Calculated properties

| crystal | space group | system | functional | calculated E_gap [eV] | lab value |
|---|---|---|---|---|---|
| C3 Mo4 Ta2 | C2/m, no. 12 | C2/m site ordering, fraction of unlike pairs = 50% | r2SCAN meta-GGA | 0.00 | - |
| Al5PSb4 | I-4 | at 3 GPa | TASK | 1.93 | - |
| Ag2 Pd5 Se1 | I4mm, no. 107 | - | MS-B86bl | 0.00 | - |
| Ag2 Cl3 Li1 | Cmmm, no. 65 | - | DD-RSH-CAM | 3.93 | - |
| Cs2 F2 I4 Sn1 | I4/mmm, no. 139 | - | HSE06 hybrid DFT | 2.37 | - |
| Cs2 Pd1 S2 | Immm, no. 71 | constrained to the Cs₂PdSe₂ lattice | CAM-B3LYP | 5.12 | - |
| Al1 N1 Nb2 | P6₃/mmc, no. 194 | (101̄0)-plane biaxial strain: -2.4% | r2SCAN meta-GGA | 0.00 | - |
| F6 Mn1 Tl2 | P3̄m1, no. 164 | - | HSE06 hybrid DFT | 3.54 | - |
| titanium(IV) oxide | Cmc2₁, no. 36 | - | MGGAC | 4.12 | TiO2 (phase not stated): band gap 3.0 eV (bulk) |
| As1 Cu3 Se4 | Pm, no. 6 | - | GGA-PBEsol | 0.00 | As1 Cu3 Se4 (I-42m): band gap 0.88 eV (298 K) |
| antimony tritelluride | R3̄c, no. 167 | - | HSE06 hybrid DFT | 0.00 | Sb2Te3 (tetradymite, R-3m): band gap 0.3 eV (298 K) |
| Ag2 Hg1 Pb1 S2 Te2 | Aem2, no. 39 | constrained to the Ag₂HgGeS₂Te₂ lattice | HSE06 hybrid DFT | 0.22 | - |
| gallium(III) antimonide | Pa3̄, no. 205 | (111)-plane biaxial strain: -0.8% | HSE06 hybrid DFT | 0.00 | unstrained GaSb (zinc blende, F-43m): band gap 0.81 eV (0 K, temperature-dependent photoluminescence) |
| S4 Sr3 Zn1 | P4/mmm, no. 123 | - | DD-RSH-CAM | 2.80 | - |
| As3 Ga6 In1 N4 | R3m, no. 160 | +1% biaxial strain in (0001), no Poisson relaxation | HSE06 hybrid DFT | 0.00 | - |
| La1 N2 O1 Ta1 | Fmmm, no. 69 | uniaxial [100] strain of +3%, laterally clamped | HSE06 hybrid DFT | 1.47 | unstrained La1 N2 O1 Ta1 (perovskite): optical gap 2.0 eV (powder, from absorption onset wavelength, diffuse reflectance) |